Calculated properties

compound	space group	case	functional	Néel temperature from energy mapping [K]	measured
zinc blende MnO	-	transition: Néel	r2SCAN+U fit to orders, Monte Carlo	130	MnO (Fm-3m): Néel temperature = 122 K (susceptibility maximum)
cubic CoS	No. 216	transition: Néel	r2SCAN fit to orders, Monte Carlo	285	CoS (P63/mmc): Néel temperature = 358 K
orthorhombic CsTiF4	No. 53	transition: Néel	r2SCAN+U fit to orders, Monte Carlo	29	-
monoclinic CoMnPN3	No. 9	transition: Néel	r2SCAN+rVV10 fit to orders, Monte Carlo	539	-
rhombohedral MnTcO3	No. 161	transition: Néel	r2SCAN+U+rVV10 fit to orders, Monte Carlo	460	-
monoclinic Ag2Fe4Se2S5	No. 5	transition: Néel	r2SCAN fit to orders, Monte Carlo	911	-
Sr2Fe2O5	Cmmm	transition: Néel	r2SCAN+U fit to orders, Monte Carlo	756	Sr2Fe2O5 (Ima2): Néel temperature = 700 K
orthorhombic Ni2PtO4	No. 65	transition: Néel	r2SCAN+U fit to orders, Monte Carlo	233	-
orthorhombic KFeO2	No. 33	transition: Néel	r2SCAN+U fit to orders, Monte Carlo	784	KFeO2 (Pbca): Néel temperature = 983 K
perovskite KCoF3	-	-	r2SCAN+U fit to orders, Monte Carlo	137	Néel temperature = 125 K
tetragonal NaMnF3	No. 140	transition: Néel	r2SCAN+U fit to orders, Monte Carlo	80	NaMnF3 (orthorhombic perovskite, Pnma): Néel temperature = 66.7 K (canted antiferromagnet)
Tl2NiMnCl6	P4/mmm	-	r2SCAN+U+rVV10 fit to orders, Monte Carlo	251	-
CoF3	Imma	-	r2SCAN+U fit to orders, Monte Carlo	420	CoF3 (R-3c): Néel temperature = 460 K
rhombohedral NiGeF6	No. 148	-	r2SCAN+U fit to orders, Monte Carlo	2	-
V2SIBr	P2/m	transition: Néel	r2SCAN+rVV10 fit to orders, Monte Carlo	523	-
RbNaMn2P2	P4/nmm	transition: Néel	r2SCAN fit to orders, Monte Carlo	591	-
monoclinic MnFeO3	No. 9	transition: Néel	r2SCAN+U fit to orders, Monte Carlo	489	MnFeO3 (Ia-3): Néel temperature = 58 K
cubic SrMnO3	-	-	r2SCAN+U fit to orders, Monte Carlo	159	Néel temperature = 233 K (cubic perovskite)
alpha-Fe2O3	-	transition: Néel	r2SCAN+U+rVV10 fit to orders, Monte Carlo	798	Néel temperature = 953 K (α, rhombohedral, canted sublattices)
monoclinic CoFeF6	No. 14	transition: Néel	r2SCAN+U fit to orders, Monte Carlo	409	-
orthorhombic Tl2MnFe2S5	No. 44	transition: Néel	r2SCAN fit to orders, Monte Carlo	703	-
tetragonal Fr2NiPdF6	No. 123	-	r2SCAN+U fit to orders, Monte Carlo	398	-
orthorhombic Ba2Fe2O5	No. 51	transition: Néel	r2SCAN+U fit to orders, Monte Carlo	588	-
tetragonal CoCl2	No. 122	-	r2SCAN+U fit to orders, Monte Carlo	57	CoCl2 (R-3m): Néel temperature = 24.9 K